Simulation summary

Within DFT (PBEsol), CaCuBi (space group P4/nmm) is found to have a volume per atom of 23.6 Å^3/atom.
Within DFT (r2SCAN), Ca2Zn11CuGe4 (space group I4/mmm) is found to have a volume per atom of 16.7 Å^3/atom.
InAl2PSb2 (space group Cm) was studied in SevenNet-0 (machine-learned potential), where its volume per atom equals 28.6 Å^3/atom.
Within MS0, Fe4As4Sb3P (space group Cm) is found to have a volume per atom of 16.3 Å^3/atom.
Within DFT (r2SCAN), BaSrAg2Sn12 (space group I4/mmm) is found to have a volume per atom of 30.2 Å^3/atom.
FeNi6 (space group R-3) was studied in SevenNet-0 (machine-learned potential), where its volume per atom equals 10.8 Å^3/atom.
Co2Pd3Ni4 (space group C2/m) was studied in DFT (r2SCAN), where its volume per atom equals 12.2 Å^3/atom.
Cs2ThI2Br4 (space group I4/mmm) was studied in DFT (PBEsol), where its volume per atom equals 41.4 Å^3/atom.
Hf6Ta4AlGaC4 (space group Cm) was studied in DFT (r2SCAN), where its volume per atom equals 16.1 Å^3/atom.
Within SevenNet-0 (machine-learned potential), Zr3GeO (space group Cmcm) is found to have a volume per atom of 16.9 Å^3/atom.
Ba4CuAgAu2O8 (space group I4/mmm) was studied in DFT (PBEsol), where its volume per atom equals 17.3 Å^3/atom.
ZnSe (space group P42/mnm) was studied in DFT (r2SCAN), where its volume per atom equals 23.9 Å^3/atom. In experiments on ZnSe (F-43m), the volume is 22.55 Å³/atom (diffraction).